Computed values

Experiment gives Bi2Se3 (R-3m) a formation enthalpy of -139.6 kJ/mol (powder, 298 K, EMF of concentration cells). Within r²SCAN+rVV10, Bi$_{2}$Se$_{3}$ (No. 227) is found to have a formation energy of -0.14 eV/atom.

As measured, AlBO3 (R-3c) has a volume of 7.91 Å³/atom (diffraction). Within r2SCAN meta-GGA, AlBO$_{3}$ (No. 15) is found to have a cell volume per atom of 7.5 Å³/atom.

MgInN (No. 164) was studied in r2SCAN meta-GGA, where its mass density equals 5.05 g cm⁻³, its energy above the lowest-energy combination of other phases equals 138 meV per atom, its cohesion energy equals 3.36 eV/atom and its N(E$_{F}$) equals 0.16 per eV per atom.

NaOsO$_{3}$ (No. 148) was studied in HSE06 hybrid DFT, where its magnetic moment per atom equals 0.00 μB/atom.

Within r²SCAN+U, SrMn$_{3}$O$_{4}$ (No. 8) is found to have a cell volume per atom of 13.8 Å³/atom.

Within r²SCAN+rVV10, Sr$_{3}$WP$_{4}$ (No. 14) is found to have a formation energy of -1.01 eV/atom.

Within r²SCAN+rVV10, Sn4GeS10 (R-3m) is found to have a modulus of rigidity (G) of 12 GPa and an E of 31 GPa.

Within r2SCAN meta-GGA, FeAlSi (No. 129) is found to have a cell volume per atom of 13.4 Å³/atom.